* MgSnN₂ (magnesium tin nitride) in R3m, +2% (112̄0) biaxial strain: GGA-PBEsol lowest Γ-point phonon frequency excluding acoustic modes (imaginary reported as negative) 119.2 cm-1
* Ta₂PdS₆ in C2/m, uniaxial strain ∥ [010]: +1.5%: PBE+D3(BJ) a-axis lattice constant 11.54 Å, lattice parameter b 3.294 Å, lattice constant c 9.818 Å, crystal density 6.473 g/cm3, average nearest-neighbor distance 2.403 Å, min. Ta–1NN distance 2.482 Å [measured: Ta2PdS6 (C2/m): a = 11.787, b = 3.272, c = 9.971 Å (diffraction, on the paper's own axes)]
* TaMoPt4Si6 in Pm, -1.6% uniaxial strain along [001]: GGA-PBE V/N 15 A^3/atom
* Ta8Nb2C5 in C2/m, +4.5% uniaxial strain along [100], other dimensions held: GGA-PBEsol N(E) within ~0.4 eV of E_F 0.345 states/eV per atom, total energy per atom referenced to zero strain 38.80 meV/atom, uniaxial normal stress (compression negative) 18.88 GPa
* HfZr₃O₈ in Immm: GGA-PBE hole effective mass (harmonic mean over directions) 1.967 m0, arithmetic mean of the Voigt and Reuss shear moduli 94.66 GPa, VRH Young's modulus 245.0 GPa, Hill-averaged Poisson ratio 0.294, polycrystalline longitudinal sound velocity 7.255 km s⁻¹
* Ba₂LaTaO₆ in R3̄: SevenNet-0 (machine-learned potential) V/N 17 A^3/atom
* Zr2HfTaGe4 in Pmmm, +0.5% biaxial strain in the (010) plane: PET-OMAD-S (machine-learned potential) V/N 18 A^3/atom
* AgAuBi₂ in Immm: MACE-MPA-0 (machine-learned potential) K_0 53 GPa
* Sc3Co5B2 in P4/mbm: GGA-PBE highest spin magnetic moment among all atomic sites 0.000 μ_B
* MgHgZn₂Te₄ in P4̄m2, uniaxial strain ∥ [100]: -2.25%: PET-OMat-S (machine-learned potential) (remark: without LO-TO splitting) maximum zone-center phonon frequency (no LO-TO splitting) 276 cm-1
* cubic perovskite AlLaO₃: HSE calculated direct band gap 5.048 eV [measured: AlLaO3 (R-3c): band gap = 5.6 eV (single crystal, optical measurement)]
* NiAs-type IrSn: r²SCAN calculated band gap E_g 0.0 eV
* MgZnO₂ in Pmn2₁, -2% (001) biaxial strain: GGA-PBEsol electron effective mass m* 0.27 m0
* chalcopyrite AgGaSe2 in I-42d, -1.2% biaxial strain in the (001) plane: GGA-PBEsol (remark: without LO-TO splitting) maximum zone-center phonon frequency (no LO-TO splitting) 240 cm-1 [measured: unstrained AgGaSe2 (I-42d): highest zone-centre phonon = 252 cm⁻¹ (by infrared spectroscopy)]
* LiScO₂ (lithium scandate) in P4₁2₁2: GGA-PBEsol hole effective mass (harmonic mean over directions) 4.799 m0, arithmetic mean of the Voigt and Reuss shear moduli 19.71 GPa, VRH Young's modulus 54.08 GPa, C11 74.80 GPa, C12 67.56 GPa
* Hf₃P₂S₃ in P6̄2m: SevenNet-l3i5 (machine-learned potential) (remark: without LO-TO splitting) maximum zone-center phonon frequency (no LO-TO splitting) 388 cm-1
* CsTlBr3 in Pm-3m: PBE+D4 calculated band gap E_g 0.0 eV
* IrRh₂Co₃ in Cm: LDA calculated band gap E_g 0.0 eV
* MgCdZn₂Te₄ in Pm: HSE06@PBE calculated band gap E_g 1.9 eV
* In4As3Sb in Amm2: GGA-PBEsol (remark: doubtful) arithmetic mean of the Voigt and Reuss shear moduli 23.88 GPa, VRH Young's modulus 62.05 GPa, Hill-averaged Poisson ratio 0.299, empirically estimated Vickers hardness 3.606 GPa, polycrystalline longitudinal sound velocity 3.853 km s⁻¹, S-wave velocity of the polycrystalline material 2.064 km s⁻¹
* YScSi₂O₇ in C2/c, C2 site ordering, fraction of unlike pairs = 33%: GGA-PBE (remark: doubtful) hole effective mass (harmonic mean over directions) 2.129 m0
* Ni₂HfTiO₆ in R3, ε_biax = +1.6% in the (0001) plane, all other strains zero: r²SCAN highest spin magnetic moment among all atomic sites 1.671 μ_B
* HfZrNi₂Al₂ in Amm2, -1% (001) biaxial strain: GGA-PBEsol a-axis lattice constant 6.792 Å, lattice parameter b 11.71 Å, lattice constant c 6.886 Å, crystal density 8.024 g/cm3, average nearest-neighbor distance 2.533 Å, min. Zr–1NN distance 2.648 Å
* Pb2TiSnO6 in Pmm2: TPSS hole effective mass (harmonic mean over directions) 0.601 m0
* delta-yttrium dihydride in Fm3̄m: GGA-PBEsol V/N 11 A^3/atom [measured: volume = 11.71 Å³/atom (diffraction)]
* KFeGeO₄ in P31c: r²SCAN highest spin magnetic moment among all atomic sites 4.040 μ_B
* W₄S₅Se₃ in Cm, uniaxial strain ∥ [001]: -0.5%: PET-MAD-S 1.6+D3(BJ) (machine-learned potential) V/N 19 A^3/atom
* Ru₄Ge₃Si in R3: SevenNet-0+D3(BJ) (machine-learned potential) V/N 14 A^3/atom
* Si₂GeO₆ in C2: GGA-PBEsol V/N 13 A^3/atom
* Pb₂SSe in P4/mmm, +1.2% (001) biaxial strain: GGA-PBE relative change in the (001) interplanar spacing -0.300 %
* ScGa₂AlN₄ in Pm: PET-OMAD-S+D3(BJ) (machine-learned potential) arithmetic mean of the Voigt and Reuss shear moduli 76.15 GPa, VRH Young's modulus 200.0 GPa
* WNbSe₃Te in P3m1, +3% (0001) biaxial strain: rev-vdW-DF2 a-axis lattice constant 3.539 Å, lattice constant c 12.94 Å, crystal density 7.588 g/cm3, average nearest-neighbor distance 2.632 Å, min. W–1NN distance 2.580 Å, maximum distance from W to its first-shell neighbors 2.751 Å